Calculated properties

Sb10Te3 [R-3m], +1.5% biaxial strain in the (0001) plane by PBE -> calculated band gap 0.00 eV
monoclinic silver orthovanadate, +3% biaxial strain parallel to (001) by PBEsol -> calculated band gap 0.92 eV
Ca2AlTaO6 [P4/mmm], on the lattice of Pb2AlTaO6 by LDA -> calculated band gap 1.76 eV
GaAlAsSb [R3m], +2% biaxial strain parallel to (0001) by GW (G0W0@PBE) -> calculated band gap 0.77 eV
AgCu2Ge [Pm] by r2SCAN -> calculated band gap 0.00 eV
SnSSe [P6$_{3}$mc], constrained to the ReSSe lattice by HSE06 -> calculated band gap 0.00 eV; vs experiment: SnSSe (alloy, P-3m1): band gap 1.59 eV (nanostructure, diffuse reflectance)
Mg$_{2}$Hg$_{2}$TeSe$_{3}$ [R3m] by PBE -> calculated band gap 0.17 eV
GaAlSe$_{3}$ [R32] by PBE -> calculated band gap 0.00 eV